Computed values

Compound  Space group  System  Method  Remark  Result  lab value
Rb  Fm-3m  -  GGA-PBEsol  -  density of states within about 0.2 eV of the Fermi level 0.900 states/eV per atom; mean Fermi velocity 7.181 10⁵ m/s; Drude plasma energy (mean over directions) 3.792 eV; resistivity times mean free path, ρλ (mean over directions) 24.90 10⁻¹⁶ Ω m²; energy relative to the bcc structure -3.66 meV/atom  Rb (Im-3m): plasma energy = 3.65 eV (from optical plasma edge, core polarisation neglected)
3C-metallic silver  -  sheared by +3% between the [001] and [110] axes  PBE+SOC  -  density of states within about 0.2 eV of the Fermi level 0.268 states/eV per atom; mean Fermi velocity 14.19 10⁵ m/s; shear stress 0.903 GPa  -
hcp elemental cadmium  -  P = 4 GPa  WC  doubtful: the cell's symmetry or starting geometry may have kept it from a lower structure  density of states within about 0.2 eV of the Fermi level 0.330 states/eV per atom; mean Fermi velocity 11.31 10⁵ m/s  -
bcc wolfram  -  -1% equibiaxial strain in (001)  r²SCAN  -  density of states within about 0.2 eV of the Fermi level 0.396 states/eV per atom; mean Fermi velocity 8.695 10⁵ m/s; Drude plasma energy (mean over directions) 7.599 eV; Drude plasma energy (in the basal plane) 7.619 eV; Drude plasma energy (along c) 7.559 eV; resistivity times mean free path, ρλ (mean over directions) 8.737 10⁻¹⁶ Ω m²  W (Im-3m): product of resistivity and mean free path = 10.1 10⁻¹⁶ Ω m² (film, by Fuchs' model, Fuchs-Sondheimer fit of resistivity against thickness); unstrained W (Im-3m): plasma energy = 7 eV (infrared surface-wave interferometry), plasma energy = 6.4 eV, plasma energy = 6.2 eV (295 K, Drude fit)